DFT results

WMoS₄ (Pm, No. 6), +1.2% (001) biaxial strain by PBE+D3(BJ) -> atomic volume 17.8 Å³ per atom
Ta₄NbN₅ (Amm2, No. 38), ε_biax = -3% in the (001) plane, all other strains zero by CHGNet 0.3.0 (machine-learned potential) -> strain-induced change in total energy 53.68 meV/atom, mean in-plane stress (negative in compression) -27.07 GPa
wurtzite indium(III) antimonide, ε_biax = +1.6% in the (0001) plane, all other strains zero by MACE-MPA-0+D3(BJ) (machine-learned potential) -> strain-induced change in total energy 5.710 meV/atom, mean in-plane stress (negative in compression) 1.581 GPa
HfZrN₂ (P6̄m2, No. 187) by SevenNet-l3i5 (machine-learned potential) -> Hill shear modulus 134.1 GPa, E_Hill 344.9 GPa, elastic stiffness constant C11 449.1 GPa, elastic stiffness constant C12 177.2 GPa, elastic stiffness constant C13 162.8 GPa, elastic stiffness constant C33 513.4 GPa
spinel MgRh₂O₄ by GGA-PBE -> calculated direct gap Eg,dir 1.118 eV
La₄Rh₆Ni₆Si (Im3̄m, No. 229) by GGA-PBE -> largest on-site spin moment 0.300 μB
IrCoNiSi6 (I4mm), at 6 GPa by r²SCAN -> DOS near EF (about ±0.2 eV) 0.259 states/eV per atom
Sb (R-3m), started as P21/m by DFT-LDA (remark: doubtful) -> DOS near EF (about ±0.4 eV) 0.425 states/eV per atom
BC8 tin by revTPSS (remark: doubtful: it includes the strain energy of another functional's geometry) -> total energy with respect to the diamond structure 42.40 meV/atom
HfVO₄ (P2₁, No. 4), spin polarization neglected by LDA+U (remark: doubtful: it includes the strain energy of another functional's geometry) -> energy relative to the solution obtained from ferromagnetic initial spins 833.9 meV per V atom
BaSeO (Cc, No. 9) by HSE06@PBE -> calculated VBM–CBM gap 2.70 eV
wurtzite GaAs (P63mc) by GFN1-xTB (tight binding) -> softest optical mode frequency at q = 0 (negative if unstable) 46.99 cm⁻¹
Pt₂GeSi (Pmc2₁, No. 26) by PET-MAD-S 1.6 (machine-learned potential) -> atomic volume 15.8 Å³ per atom
antifluorite rubidium sulphide (Fm3̄m, No. 225) by GGA-PBE -> atomic volume 39.6 Å³ per atom [experiment: volume 37.31 Å³/atom (diffraction)]
GaAl₃N₄ (Cm, No. 8), Cm ordered phase by r²SCAN+rVV10 -> calculated VBM–CBM gap 4.08 eV [experiment: Al0.75Ga0.25N (alloy, wurtzite, P63mc): band gap 5.25 eV (film, 300 K, deep-UV photoluminescence)]
YCd (Pm3̄m, No. 221) by r²SCAN (remark: without LO-TO splitting) -> top zone-centre optical mode 129 cm⁻¹
PbGeO₂ (Pnma, No. 62), in the CdGeO₂ lattice by rev-vdW-DF2 -> average nearest-neighbour interatomic distance 1.922 Å, ⟨d⟩ from the Pb site to its 5 NNs 2.464 Å
Mg2TiGeO6 (R3) by GGA-PBEsol -> electron effective mass m* 1.35 m0
MgZnSe₂ (Cmmm, No. 65) by mBJ -> electron effective mass m* 0.25 m0
19H-SiC (P3m1), -0.5% biaxial strain in the (10-10) plane by r²SCAN -> c 47.60 Å, ρ_calc 3.252 g/cm³, average nearest-neighbour interatomic distance 1.878 Å, minimum first-shell distance around C 1.877 Å, longest C–X distance (X = first-shell neighbor) 1.886 Å, strain component in the direction normal to (101̄0) 0.152 % [experiment: unstrained SiC (19H, P3m1): a = 3.08, c = 47.85 Å; unstrained SiC (phase not stated): density 3.217 g/cm³ (298 K)]
Sn₂Si₅Ge₇ (Imm2, No. 44), Imm2 chemical order, 48% hetero-pairs by r²SCAN -> ρ_calc 4.537 g/cm³, average nearest-neighbour interatomic distance 2.429 Å, unit cell dimension a 4.030 Å, b-axis length 28.21 Å, c 5.708 Å
NbSi₆C₅Ge₂ (R3m, No. 160) by rev-vdW-DF2 -> formation energy per atom 0.13 eV atom⁻¹
Ge₅Si₃C₄ (Pm, No. 6) by GGA-PBE -> unit cell dimension a 6.096 Å, b-axis length 3.474 Å, c 8.553 Å, ρ_calc 4.543 g/cm³, average nearest-neighbour interatomic distance 1.949 Å, cell angle beta (conventional cell) 90.49 °
WMoN₂ (P6̄m2, No. 187), -2.4% (0001) biaxial strain by vdW-DF-C09 -> DOS near EF (about ±0.4 eV) 0.469 states/eV per atom